PBE predicts that wurtzite gallium nitride has a volume per atom of 11.8 Å³ per atom. Experimentally, it has a volume of 11.52 Å³/atom (diffraction).
PBE gives a thin (101̄0)-oriented layer of zinc sulfide (about 10 Å thick) a lattice parameter a of 3.843 Å, a unit-cell parameter b of 6.302 Å, a mean nearest-neighbour distance of 2.296 Å and a thickness t measured between outermost atomic centres of 8.119 Å.
Stillinger-Weber (force field) predicts that CdZnS₂ (cadmium zinc sulfide) [P4̄m2] has a volume per atom of 22.2 Å³ per atom.
r2SCAN+D3(BJ) gives the (010) surface of In2GaAlSb4 [Cm] (6.8 Å film) an ionization potential (IP) of 4.89 eV.
r²SCAN predicts that P substituting for S (4-fold site) in AgTaS3 [Cmcm] (16.7% P) (remark: doubtful) has an electronic density of states near the Fermi level (within about 0.4 eV) of 0.239 states/eV per atom.
r²SCAN predicts that the (001) surface of Na4ZnCdS4 [I222] (21.8 Å film) has a surface energy γ of 0.35 J m-2.
PET-OMAD-S (machine-learned potential) gives the lead sulfide(101̄0) surface [P6₃mc] (7.1 Å film) (remark: doubtful) a surface energy γ of 0.31 J m-2.
WC predicts that Ag1 Li1 Nb1 O6 Ta1 [R3] has a calculated E_g of 2.01 eV.
HSE06@PBE predicts that the Ge1 O4 Si1(010) surface [P2₁/c] (4.4 Å film) has a conduction band minimum below the vacuum level of 5.23 eV.
PBE predicts that BaAl₂Si₂ (barium aluminum silicide) [Pnma] has an electronic density of states near the Fermi level (within about 0.4 eV) of 0.134 states/eV per atom.
PBEsol gives the Be1 Cd4 Se2 Te3(010) surface [Cm] (8.6 Å film) a surface energy γ of 0.29 J m-2.
LDA predicts that a (112̄0) slab of TaNbC₂ (tantalum niobium carbide) [R3̄m] (4.7 Å film) has an electronic density of states near the Fermi level (within about 0.2 eV) of 0.599 states/eV per atom.
PBE+D3(BJ) gives the neutral molybdenum vacancy (V(Mo)) in 2H-molybdenum disulfide [P6₃/mmc] (24-atom cell) an avg. 1NN radial relaxation around the defect (+ outward, − inward) of -0.017 Å and a largest displacement magnitude among host-lattice atoms of 0.029 Å.
PBEsol predicts that NbCo2Al [P4/mmm] has an electronic density of states near the Fermi level (within about 0.2 eV) of 0.736 states/eV per atom and an average Fermi velocity of 3.840 10⁵ m/s.
PBEsol predicts that a 2D slab of Bi1 Sb3 Te6 has a ΔE_f of -0.11 eV/atom.
vdW-DF-C09 gives YSiGeTaO8 [I-4] a calculated E_g of 3.40 eV.